Calculated properties

IrNiGeSi in Pmn21 / WC (remark: doubtful: it includes the strain energy of another functional's geometry) / formation energy: -0.52 eV per atom
AlInGa6P4As4 in P1 / DFT (PBEsol) / formation energy: -0.35 eV per atom
BNbO₄ in I4₁/amd, No. 141 / SevenNet-l3i5 (machine-learned potential) / formation energy: -2.49 eV per atom
orthorhombic tridymite (SiO2) in C2221 / DFT (PBEsol) / formation energy: -2.88 eV per atom [measured: SiO2 (cristobalite): formation enthalpy -909.5 kJ/mol (298 K)]
Fe₃Cu in Pm3̄m, No. 221 / PET-OMat-S (machine-learned potential) / formation energy: 0.12 eV per atom
β-SrSi2 in I41/amd / rev-vdW-DF2 (remark: doubtful: it includes the strain energy of another functional's geometry) / formation energy: -0.41 eV per atom [measured: formation enthalpy -120.9 kJ/mol (298 K, Knudsen effusion mass spectrometry and weight loss)]
MnCoB₂ in Pmn2₁, No. 31 / SevenNet-0 (machine-learned potential) / formation energy: -0.42 eV per atom
GeBiTe₂ in P2/m, No. 10 / DFT (PBE) (remark: doubtful: it includes the strain energy of another functional's geometry) / formation energy: 0.00 eV per atom
TaSnSe₄ in P2/m, No. 10 / DFT (r2SCAN) (remark: doubtful: it includes the strain energy of another functional's geometry) / formation energy: -0.63 eV per atom
SrPbZrNbO₆ in P2/m, No. 10 / DFT (PBE) (remark: doubtful: it includes the strain energy of another functional's geometry) / formation energy: -2.61 eV per atom
Hf₂N₂S in P6₃/mmc, No. 194 / DFT (PBE) / formation energy: -1.78 eV per atom
alpha-SnO in P4/nmm, sheet, 1 layer / MACE-MPA-0 (machine-learned potential) (remark: doubtful: it includes the strain energy of another functional's geometry) / formation energy: -1.35 eV per atom
ordered Hf₀.₂₅Ti₀.₇₅N in Cmmm, No. 65 / DFT (r2SCAN) / formation energy: -1.97 eV per atom
MgMnS₂ in Cm, No. 8 / DFT (PBE) (remark: not the ground state) / formation energy: -0.84 eV per atom
indium monosulfide in P6₃/mmc, No. 194 / PET-MAD-S 1.6+D3(BJ) (machine-learned potential) / formation energy: -0.77 eV per atom [measured: InS (Pnnm): formation enthalpy -140.6 kJ/mol, or -0.7286 eV/atom (298 K)]
ordered Y₂Sc₀.₅In₀.₅N₃ in Cm, No. 8 / DFT (LDA) (remark: doubtful: it includes the strain energy of another functional's geometry) / formation energy: -1.79 eV per atom
ZrRuN₂ in R3̄m, No. 166 / DFT (PBE) / formation energy: -0.72 eV per atom
K₂AgAs in Cmcm, No. 63 / DFT (PBE) / formation energy: -0.41 eV per atom
tetragonal bismuth chloride oxide in P4/nmm, No. 129 / PBE+D4 / formation energy: -1.43 eV per atom [measured: formation enthalpy -366.9 kJ/mol (298.15 K)]
WTiO₄ in I4̄m2, No. 119 / DFT (PBE) / formation energy: -2.36 eV per atom
ZrHf2Nb2N5 in Imm2 / DFT (r2SCAN) (remark: doubtful: it includes the strain energy of another functional's geometry) / formation energy: -1.59 eV per atom
MgZnO2 in R-3m / PBE+D3 (remark: doubtful: it includes the strain energy of another functional's geometry) / formation energy: -2.05 eV per atom
AuCuSn₂ in Pnnm, No. 58 / WC (remark: doubtful: it includes the strain energy of another functional's geometry) / formation energy: -0.05 eV per atom
Hf₂ZrC₃ in P3̄m1, No. 164 / PET-OMat-S (machine-learned potential) / formation energy: -0.98 eV per atom
Ca₃As₂O₈ in R3̄m, No. 166 / PBEsol+D3(BJ) / formation energy: -2.32 eV per atom [measured: Ca3As2O8 (R3c): formation enthalpy -3298.7 kJ/mol (single crystal, 298 K)]
ordered Cd₀.₅Mg₀.₅Ga₂O₄ in F4̄3m, No. 216 / SevenNet-0 (machine-learned potential) / formation energy: -1.90 eV per atom
LaAlH6 in R-3m / DFT (r2SCAN) (remark: doubtful: it includes the strain energy of another functional's geometry) / formation energy: -0.43 eV per atom
lithium tetraselenophosphate in I4̄2m, No. 121 / PET-OMAD-S+D3(BJ) (machine-learned potential) / formation energy: -0.72 eV per atom
Co₃Tc in Pm3̄m, No. 221 / MACE-MPA-0 (machine-learned potential) / formation energy: 0.12 eV per atom
ordered Cd₀.₅Hg₀.₅Se₀.₅Te₀.₅ in P3m1, No. 156 / PBEsol+D3(BJ) (remark: doubtful: it includes the strain energy of another functional's geometry) / formation energy: -0.18 eV per atom
HfZr3S8 in C222 / DFT (PBEsol) (remark: doubtful: it includes the strain energy of another functional's geometry) / formation energy: -1.50 eV per atom
Cd₆S₃TeSe₂ in P31m, No. 157 / PET-OMat-S+D3(BJ) (machine-learned potential) / formation energy: -0.57 eV per atom